First-principles data

- A15 Nb3Rh: HSE12+SOC calculated E_g 0.0 eV [measured: band gap 0 eV (a metal, no gap)]
- Al5N2P3 [Imm2]: BEEF-vdW calculated E_g 0.3 eV
- Ba2Y2LiAg3 [I4mm], -1% uniaxial strain along [001]: r2SCAN calculated E_g 0.0 eV
- Sr2Mg2HfScPt4 [C222]: PBEsol calculated E_g 0.0 eV
- Al2SeSCl2 [Pm]: r2SCAN+D3(BJ) calculated E_g 4.1 eV
- RaPbWO6 (radium lead tungsten oxide) [P312]: HSE06 calculated E_g 2.5 eV
- SrO2 (strontium oxide) [Cmcm], using the CaO2 cell parameters: HSEsol calculated E_g 4.7 eV
- intermetallic Sc3Ni2Hg [P4/mmm], using the Sc3Ni2Zn cell parameters: rMS-RPBEl calculated E_g 0.0 eV
- In2Al2AsBi3 [P3m1]: PBEsol+SOC calculated E_g 0.0 eV
- intermetallic YSc2In3 [P4/mmm]: HISS calculated E_g 0.0 eV
- CGe2Si5 [I-42m]: HISS calculated E_g 1.0 eV
- Nb2AsP [Cm]: HSE06 calculated E_g 0.0 eV
- LuZr3 [P-6m2]: HSE06 calculated E_g 0.0 eV
- Fe3N2 [I4/mmm], +1.5% uniaxial strain along [100], other dimensions held: HSE06 (remark: not the ground state) calculated E_g 0.0 eV
- Sc2S2Te [Immm]: TASK calculated E_g 1.5 eV
- TiTa2B4 (titanium tantalum boride) [Immm]: HSE06 calculated E_g 0.0 eV